Calculated properties

YWO4 [P-1, No. 2] | DFT (r2SCAN) | formation energy from the elements: -2.92 eV per atom
Sr3Al2Si3O12 [Ia-3d, No. 230] | DFT (r2SCAN) | V/N: 11.2 Å3/atom [measured: volume = 10.96 Å³/atom (diffraction)]
InBrCl2 [Cccm] | r2SCAN+rVV10 | formation energy from the elements: -1.30 eV per atom
RuTaO4 [I41md, No. 109] | DFT (r2SCAN) | formation energy from the elements: -2.23 eV per atom
In2WO6 [P212121, No. 19], (010) face | DFT (r2SCAN) | valence band maximum below the vacuum level: 6.65 eV
Sr2Ca3Si2N6 [C2/m, No. 12] | DFT (r2SCAN) | rigidity modulus: 44 GPa | Young modulus: 115 GPa
Sr5N3 [C2/m, No. 12] | r2SCAN+rVV10 | V/N: 25.8 Å3/atom
Pd2Ag [I4/mmm, No. 139] | DFT (r2SCAN) | formation energy from the elements: -0.04 eV per atom
TiNbN2 [R-3m, No. 166] | DFT (PBEsol) | V/N: 9.9 Å3/atom
Ti3S4 [P63/m, No. 176] | DFT (r2SCAN) | V/N: 18.9 Å3/atom
clinopyroxene CaZnGe2O6 [C2/c] | hybrid DFT (HSE06) | calculated VBM–CBM gap: 4.51 eV
ordered GaSb0.25As0.75 [P-43m, No. 215] | the study of doping limits (r2SCAN+rVV10, against HSE06's band edges) | CBM energy minus n-type Fermi-level pinning energy: -0.53 eV | p-type Fermi-level pinning energy above the valence-band maximum: -0.85 eV
Y2UN3 [Immm] | DFT (r2SCAN) | rigidity modulus: 117 GPa | Young modulus: 285 GPa
MnP-type RhSb, H in an interstitial position | DFT (r2SCAN) | binding energy of an extra hydrogen atom to the host lattice: -0.98 eV | relaxation volume Ω_rel of an interstitial hydrogen atom: 5.0 Å3 | H-induced change in net cell magnetic moment (one atom added): 0.00 Bohr magnetons
TaMo5HTe8 [P31, No. 144], (10-11) face, slab: large | RPBE | RPBE adsorption energy of C: 3.12 eV | RPBE adsorption energy of O: -0.63 eV | RPBE adsorption energy difference E_ads(C) − E_ads(O): 3.75 eV
InTaS2 [P-6m2, No. 187] | r2SCAN+rVV10 | V/N: 20.5 Å3/atom
CuBe2AlTe4 [I-42m, No. 121], (102) face | r2SCAN+rVV10 | surface energy σ: 0.55 J/m^2
CsSc2Ge2 [I4/mmm] | r2SCAN+rVV10 | magnetic moment: 0.00 Bohr magnetons per atom
Lu2ZnSe4 [P63mc] | an optimally tuned hybrid with spin-orbit coupling | calculated VBM–CBM gap: 2.17 eV
RhV3S4 [C2/m, No. 12] | DFT (r2SCAN) | rigidity modulus: 55 GPa | Young modulus: 142 GPa
GaMoO3 [C2/m, No. 12] | r2SCAN+U | rigidity modulus: 57 GPa | Young modulus: 153 GPa
ordered RbMg0.5Zn0.5MnAs2 [C222, No. 21], (010) face | DFT (r2SCAN) | work function Φ: 1.86 eV
Mg3VO4 [Pm-3m, No. 221] | r2SCAN+U | energy of the lowest non-ferromagnetic order relative to the ferromagnetic state: -107 meV per magnetic atom
KZr4N5 [R-3m, No. 166] | DFT (PBEsol) | formation energy from the elements: -1.63 eV per atom